When a slab model of the (110) surface of VPtSi (around 8 Å in thickness, indices relative to the ordered structure's axes, outermost Si exchanged for Zr) is calculated with vdW-DF-C09, the total magnetic moment per atom is 0.32 Bohr magnetons per atom.
When the (001) facet of MoFe2B4 (Immm, No. 71) (film thickness 18.9 Å) is calculated with PBE, the total magnetic moment per atom is 0.29 Bohr magnetons per atom.
We ran PBEsol on CoIr2 (P-3m1, No. 164) (remark: doubtful) and found that its total magnetic moment per atom is 0.48 Bohr magnetons per atom.
When the (010) facet of FeNiB2 (Pmc21, No. 26) (film thickness 3.9 Å) is calculated with PBEsol, the total magnetic moment per atom is 0.48 Bohr magnetons per atom.
When a sheet of FeOCl (Pmmn) (1 layer) is calculated with LDA+U, the total magnetic moment per atom is 1.67 Bohr magnetons per atom.
When the (010) surface of Li2MnO2F (Cc) (13.1 Å film) is calculated with LDA+U, the total magnetic moment per atom is 0.67 Bohr magnetons per atom.
We ran PBE on rutile VO2 (P42/mnm, No. 136) and found that its total magnetic moment per atom is 0.33 Bohr magnetons per atom.
When a two-dimensional crystal of pyrochroite H2MnO2 (P-3m1, No. 164) (2-layer slab) is calculated with rev-vdW-DF2 (remark: not the ground state), the total magnetic moment per atom is 1.00 Bohr magnetons per atom.
When the (11-20) facet of CoAg (R-3m, No. 166) (film thickness 5.4 Å) is calculated with WC, the total magnetic moment per atom is 0.89 Bohr magnetons per atom.
When the (110) facet of MnNiZn2 (P4/mmm, No. 123) (film thickness 3.7 Å) is calculated with LDA, the total magnetic moment per atom is 0.79 Bohr magnetons per atom.
We ran PBEsol on the (110) surface of L10 NiPd (P4/mmm) (3.8 Å film) and found that its total magnetic moment per atom is 0.58 Bohr magnetons per atom.
When the (010) facet of MgCoF4 (Cmmm, No. 65) (film thickness 6.6 Å) is calculated with PBEsol, the total magnetic moment per atom is 0.50 Bohr magnetons per atom.
We ran r2SCAN on the (10-10) facet of NiAs-type CrSb (film thickness 7.0 Å) (remark: doubtful: a reported test of magnetic order or of stability may not show what is said of it) and found that its total magnetic moment per atom is 1.54 Bohr magnetons per atom.
We ran vdW-DF on the (110) facet of WFe2Al (Fm-3m, No. 225) (film thickness 6.2 Å) (remark: not the ground state) and found that its total magnetic moment per atom is 0.01 Bohr magnetons per atom.
We ran PBEsol on the (100) facet of CuCrF4 (Cmmm, No. 65) (film thickness 10.1 Å) and found that its total magnetic moment per atom is 0.57 Bohr magnetons per atom.
We ran WC on HfCoIrSi2 (Cmme, No. 67) and found that its total magnetic moment per atom is 0.02 Bohr magnetons per atom.
We ran PBE on the (110) facet of Co (Fm-3m, No. 225) (film thickness 5.0 Å) and found that its total magnetic moment per atom is 1.74 Bohr magnetons per atom.
We ran PBEsol on the (001) facet of MoCrSi2 (P21, No. 4) (film thickness 14.1 Å) and found that its total magnetic moment per atom is 0.22 Bohr magnetons per atom.
When CoCu (P-6m2, No. 187) is calculated with RPBE, the total magnetic moment per atom is 0.77 Bohr magnetons per atom.
We ran PBE on the (110) surface of L10 NiFe (P4/mmm) (3.6 Å film) and found that its total magnetic moment per atom is 1.82 Bohr magnetons per atom.
We ran PBE+D3(BJ) on a two-dimensional crystal of TiVS4 (P2/m, No. 10) (1L nanosheet) (remark: doubtful) and found that its total magnetic moment per atom is 0.08 Bohr magnetons per atom.
When BiMnO3 (R3c, No. 161) is calculated with AM05, the total magnetic moment per atom is 0.80 Bohr magnetons per atom. Experiment gives BiMnO3 (monoclinic distorted perovskite, C2/c) a saturation moment per atom of 0.784 μB (magnetization).
We ran PBEsol on the (001) facet of tetragonal Mn2As (P4/nmm, No. 129) (film thickness 6.3 Å) and found that its total magnetic moment per atom is 1.84 Bohr magnetons per atom.
We ran PBE on Cu2Sb-type MnAlGe (P4/nmm) and found that its total magnetic moment per atom is 0.60 Bohr magnetons per atom. In the lab, it shows a saturation moment per atom of 0.567 μB (Cu2Sb type).